Formula	Space group	Case	Theory	Remark	Result	experimental value
orthorhombic ordered AgGe0.5Si0.5S2	Fmm2, no. 42	-	r2SCAN	-	CBM effective mass 0.41 mₑ	-
cubic NbRh3	Pm-3m, no. 221	-	PBEsol+DMFT	-	maximum dynamically screened moment of a d shell in the paramagnetic state 0.033 μ_B; largest instantaneous d-shell magnetic moment 1.704 μ_B; QP mass enhancement 1.149	-
rhombohedral Tl2SrPbBr6	R3, no. 146	-	PBEsol	without LO-TO splitting	highest Γ-point phonon frequency 144 1/cm	-
trigonal In2AlPAs2	P3m1, no. 156	-	PBEsol	-	cell volume per atom 25 A^3/atom	-
L12 PtPd3	-	-1% (001) biaxial strain	MS-B86bl	doubtful	average vF 2.624 10⁵ m/s	-
rhombohedral Ba2LaTaSe6	R-3, no. 148	-	r2SCAN+D3(BJ)-ATM	doubtful	average high-frequency dielectric constant 8.860; directionally averaged long-wavelength refractive index 2.977	-
trigonal TlGa4AlP6	P3m1, no. 156	-	PBEsol	-	direction-averaged hole mass mh (harmonic mean) 0.253 mₑ; Voigt–Reuss–Hill shear modulus 45.23 GPa; Young's modulus (Voigt–Reuss–Hill average) 113.9 GPa; elastic modulus C11 146.0 GPa; elastic modulus C12 47.37 GPa	-
tetragonal ordered PbS0.5Se0.25Te0.25	I-4m2, no. 119	-	HSE06	-	calculated minimum direct energy gap 0.554 eV	-
hexagonal BaPdSb	P-6m2, no. 187	-	AM05	-	ΔHf -0.9 eV atom⁻¹	-
tetragonal Sr2IrAuC	P4/mmm, no. 123	-	PBEsol	-	calculated VBM–CBM gap 0.0 eV	-
Ba2CaSiO5	P-42m	-	PBEsol	-	ω_max(Γ) of the simulation cell 860.0 1/cm	-
rhombohedral Ga4BAs3Sb2	R3m, no. 160	-	r2SCAN	without LO-TO splitting	highest Γ-point phonon frequency 606 1/cm	-
monoclinic Mg6Hf2ZrIn3	C2/m, no. 12	at 8 GPa	PBEsol	-	calculated VBM–CBM gap 0.0 eV	-
cubic Cs2SrCdCl6	Fm-3m, no. 225	+1.6% (110) biaxial strain	PET-OMAD-S (machine-learned potential)	-	cell volume per atom 32 A^3/atom	-
NiAgAl2	Fm-3m	-	HSE12s	-	calculated VBM–CBM gap 0.0 eV	-
zircon-type LuPO4	I4_1/amd, no. 141	-3% [001] uniaxial strain	PET-OMat-S (machine-learned potential)	-	cell volume per atom 11 A^3/atom	unstrained LuPO4 (I41/amd): volume 11.44 Å³/atom (298 K, diffraction)